First-principles data

Task: estimate the PBEsol result for a sheet of lead chloride.
Answer: calculated smallest direct gap 3.548 eV

Q: What does r2SCAN give for Al$_2$GaSb$_3$ (space group Imm2)?
A: The calculated smallest direct gap is 1.349 eV.

Task: estimate the PBEsol0 result for Pb$_2$LiCsCl$_6$ (space group P4/mmm) (external pressure of 3 GPa).
Answer: calculated smallest direct gap 3.565 eV

Q: What does revTPSS give for gallium vanadate (space group Cmmm)?
A: The calculated smallest direct gap is 0.545 eV.

Q: What does HSE06@PBE give for ordered Ge$_{1.5}$Si$_{1.5}$N$_4$ (space group R3) ((0001) biaxial strain, ε$_∥$ = -3.6%, ε$_⊥$ = 0)?
A: The calculated smallest direct gap is 5.199 eV.

Q: What does HSE06@PBE give for ordered AlP$_{0.25}$Sb$_{0.75}$ (space group Pmm2)?
A: The calculated smallest direct gap is 1.243 eV.

Task: estimate the PBE0 result for Nb$_2$LiNaO$_6$ (space group R3).
Answer: calculated smallest direct gap 5.374 eV

Q: What does PW91 give for zincblende aluminum nitride (+0.8% uniaxial strain parallel to [111])?
A: The calculated smallest direct gap is 4.090 eV.
When AlN (F-43m) is measured, the smallest direct gap is 5.93 eV (film, spectroscopic ellipsometry).

Q: What does HSE06@PBE give for magnesium silicon nitride (space group R3m)?
A: The calculated smallest direct gap is 2.847 eV.
As measured, MgSiN2 (Pna21) has a smallest direct gap of 6.35 eV (film, optical transmittance).

Q: What does r2SCAN+rVV10 give for MoWS3Se (space group P3m1)?
A: The calculated smallest direct gap is 1.744 eV.

Task: estimate the PBE0 result for TiSi$_2$GeO$_8$ (space group P-1) (external pressure of 12 GPa).
Answer: calculated smallest direct gap 4.329 eV

Q: What does HSE06@PBE give for ZrGeSi$_4$N$_8$ (space group R3m)?
A: The calculated smallest direct gap is 2.626 eV.

Q: What does HSEsol give for a sheet of MoSeTe (+1.2% biaxial strain in its plane)?
A: The calculated smallest direct gap is 1.812 eV.

Task: estimate the PBE0@PBE result for LaRbF$_4$ (space group R-3m) (+0.8% isotropic strain within the (0001) plane) (remark: doubtful: the result may have an error that comes from the set-up or the analysis).
Answer: calculated smallest direct gap 11.65 eV

Q: What does mBJ give for In2ScAlN4 (space group I-42m)?
A: The calculated smallest direct gap is 2.588 eV.

Task: estimate the PBE0@PBE result for Hf$_2$ZrSr$_3$O$_9$ (space group P4/mmm) (+3% isotropic strain within the (001) plane).
Answer: calculated smallest direct gap 6.207 eV

Task: estimate the PBE0 result for TiBaO$_2$S (space group Pmm2).
Answer: calculated smallest direct gap 3.225 eV

Task: estimate the PBE+D3(BJ) result for Ag$_3$LiO$_2$ (space group Ibam) (+0.75% isotropic strain within the (001) plane).
Answer: calculated smallest direct gap 0.772 eV

Q: What does SCAN give for a sheet of ordered Hf$_{0.5}$Zr$_{0.5}$S$_2$?
A: The calculated smallest direct gap is 1.560 eV.

Q: What does rev-vdW-DF2 give for molybdenum trioxide (space group Cmcm) (external pressure of 4 GPa) (remark: doubtful: the gap is so narrow that the bands may be crossed or inverted)?
A: The calculated smallest direct gap is 0.905 eV.
Experiment gives MoO3 (orthorhombic alpha-MoO3, Pnma) a smallest direct gap of 3.2 eV (nanostructure, diffuse reflectance spectroscopy).

Q: What does r2SCAN give for BaScGeH (space group P-6m2) (remark: doubtful: the gap is so narrow that the bands may be crossed or inverted)?
A: The calculated smallest direct gap is 0.455 eV.

Task: estimate the HSE06 result for Sc8AlInN10 (space group R-3m) (at 3 GPa).
Answer: calculated smallest direct gap 2.343 eV

Task: estimate the vdW-DF2 result for WSnO$_5$ (space group Pmn2$_1$) (-1% isotropic strain within the (001) plane).
Answer: calculated smallest direct gap 1.113 eV

Q: What does PBE+D3(BJ) give for CdSiCS (space group P3m1)?
A: The calculated smallest direct gap is 0.717 eV.